First-principles data

Calculations on RuIr2O6 in P42/mnm with DFT-r2SCAN yield a shear modulus of elasticity of 109 GPa and a modulus of elasticity of 290 GPa.
Calculations on orthorhombic VZn2O4 in Imma, #74 with r²SCAN+U yield a net spin moment of 0.0 μ_B/atom.
With DFT-HSE06, we obtain for triclinic Re2TlKO8 in P-1, #2 a theoretical direct band gap of 4.22 eV.
Calculations on hexagonal ThAsH in P6_3/mmc, #194 with DFT-r2SCAN yield a volume of 19 Å³ per atom.
Calculations on rhombohedral Ga2CaSi2As2 in R-3m, #166 (temperature: 300) with DFT-r2SCAN yield a lattice contribution to the c-axis thermal conductivity at 300 K from Boltzmann transport theory at the r2SCAN level of 9.69 W/(m K).
Calculations on monoclinic TaAlO4 in P2/c, #13 (temperature: 300) with DFT-r2SCAN yield a lattice contribution to the c-axis thermal conductivity at 300 K from Boltzmann transport theory at the r2SCAN level of 13.51 W/(m K). Experiment gives TaAlO4 (C2/m) a thermal conductivity of 3.9 W/(m K) (polycrystal, 94.5% dense, 298 K, laser flash with DSC heat capacity).
Calculations on cubic SnInNb6 in Pm-3, #200 with DFT-r2SCAN (remark: the magnetic order is undecided) yield a net spin moment of 0.1 μ_B/atom.
With DFT-r2SCAN, we obtain for Cs2CuVTe3S in P-1 an energy relative to competing phases of 12 meV per atom.
Calculations on monoclinic Sn4AlInK2 in Cc, #9 (temperature: 900, bands: hse06, carriers: electrons, doping: 19) with strained cells' levels (r²SCAN, without spin-orbit coupling) yield a deformation potential Ξ of the conduction band of 1.3 eV.
With HSE06+D3, we obtain for rhombohedral GaSbI6 in R-3, #148 a net spin moment of 0.0 μ_B/atom.
With DFT-HSE06, we obtain for Pb2ZrO6 in Pnnm a theoretical band gap of 1.7 eV.
With Boltzmann equation in r²SCAN+rVV10, we obtain for tetragonal InTlSe2 in I4/mcm, #140 (temperature: 300) a direction-averaged lattice thermal conductivity κ_L at 300 K from dispersion-corrected r2SCAN of 0.75 W/(m K), a lowest principal lattice thermal conductivity at 300 K from the phonon Boltzmann equation with r2SCAN force constants of 0.38 W/(m K), a ratio of maximum to minimum directional lattice thermal conductivity at 300 K from the Boltzmann transport equation with the r2SCAN functional of 3.96, an average phonon linewidth-to-frequency ratio at 300 K from the Boltzmann transport equation with r2SCAN of 6.10 % and a relative coherence contribution to the lattice thermal conductivity at 300 K (BTE, r2SCAN) of 12.00 %.
With DFT-r2SCAN, we obtain for TlLa2VMo2O12 in C2/c a shear modulus of elasticity of 31 GPa and a modulus of elasticity of 82 GPa.
With Meep, on r²SCAN with the gap of HSE06, we obtain for orthorhombic BiSnPt2IrHf2ScSb in Imm2, #44 a wire-grid extinction ratio (ER) at λ = 365 nm of 52.9 dB and a wire-grid polarizer transmittance at 365 nm of 59 %.
Calculations on Zr5S8 in R-3m with DFT-r2SCAN yield a shear modulus of elasticity of 48 GPa and a modulus of elasticity of 120 GPa.
Calculations on trigonal Zr2MgH6 in P-3m1, #164 with DFT-PBEsol yield an electron-phonon resistivity at 300 K of 29 micro-ohm cm.
Calculations on HfTi5O12 in Cmmm with DFT-HSE06 yield a theoretical band gap of 3.5 eV.
With r²SCAN+rVV10, we obtain for monoclinic Sn4GaInNa2 in P2_1, #4 a density ρ of 5.23 g/cm³, an energy relative to competing phases of 8 meV per atom and an energy of cohesion of 2.93 eV/atom.
With PBEsol, with the gap widened to HSE06's, we obtain for rhombohedral SnCaN2 in R-3m, #166 (carriers: electrons) a high-frequency dielectric constant with the band gap corrected to the HSE06 value of 6.4 and an ε_static (E_g widened to the HSE06 value) of 22.3.
Calculations on orthorhombic Pd4Lu5La3 in Pmm2, #25 with DFT-r2SCAN (remark: the magnetic order is undecided) yield a maximum atomic magnetic moment μ_max of 0.18 μB, a saturation magnetization of 0.02 T, a magnitude of the spin polarization at the Fermi level of 6 % and an energy advantage of parallel spin alignment over the best alternative arrangement of 0.0 meV per magnetic atom.
With r²SCAN+DMFT at 600 K with a fixed double counting, we obtain for TiVFe4Si2 in R-3m (double counting: fixed, bands: r2scan, kelvin: 600) (remark: with mostly assumed scattering) an electronic thermal conductivity κ_e in the paramagnetic state at 600 K from DMFT of 5.2 W/(m K).
Calculations on SrPd2Sn in R-3m with r²SCAN with the coupling to phonons yield a r2SCAN Sommerfeld coefficient of 6.22 mJ/(mol K²).
With r²SCAN+rVV10, we obtain for tetragonal CdSiAs2 in P-42c, #112 a density ρ of 5.08 g/cm³, an energy relative to competing phases of 58 meV per atom and an energy of cohesion of 3.20 eV/atom. Experimentally, CdSiAs2 (chalcopyrite, I-42d) has a density of 5.12 g/cm³ (from lattice constants).
Calculations on tetragonal V2ThCaO8 in I-4, #82 with DFT-PBEsol yield a net spin moment of 0.0 μ_B/atom.
Calculations on delafossite RhAgO2 with Meep, on r²SCAN with the gap of HSE06 yield a wire-grid extinction ratio (ER) at λ = 248 nm of 44.9 dB and a wire-grid polarizer transmittance at 248 nm of 41 %.
Calculations on ScTc2SiC in Cmcm with DFT-r2SCAN yield an energy relative to competing phases of 46 meV per atom and an electronic density of states at the Fermi level N(E_F) of 0.58 per eV per atom.
With DFT-r2SCAN, we obtain for trigonal AlScTeO6(10-12) surface in P312, #149 (remark: may be polar) a surface energy σ of 1.7 J/m2.
With r²SCAN+D4, we obtain for monoclinic ZnGeS3 in Cm, #8 a density ρ of 3.67 g/cm³ and an energy relative to competing phases of 71 meV per atom.
With DFT-r2SCAN, we obtain for orthorhombic Si2As2O7 in Fdd2, #43 a net spin moment of 0.0 μ_B/atom.
Calculations on CaO2 in C2/c with HSE06, on the structure from r²SCAN, of the electrons alone, at long wavelengths yield a Δn (HSE06) of 0.168 and a n (HSE06) of 1.725. Measurements on CaO2 (tetragonal, I4/mmm) find a refractive index of 1.895 (at 589 nm).
With DFT-r2SCAN, we obtain for monoclinic FeBaN2 in C2/c, #15 a volume of 16 Å³ per atom.
Calculations on orthorhombic Ti2CaO4 in Cmcm, #63 with DFT-HSE06 (remark: without scattering by spins) yield a κ_L along a at 300 K (HSE06, BTE) of 13.47 W/(m K), a lattice thermal conductivity along the b axis at 300 K from the Boltzmann transport equation with HSE06 of 10.96 W/(m K), a c-axis lattice thermal conductivity at 300 K from the Boltzmann transport equation with HSE06 of 10.62 W/(m K), a κ_L,avg (300 K, isotopically pure, BTE, HSE06) of 11.81 W/(m K) and a HSE06 BTE lattice thermal conductivity κ_L in the best-conducting direction at 300 K of 13.47 W/(m K).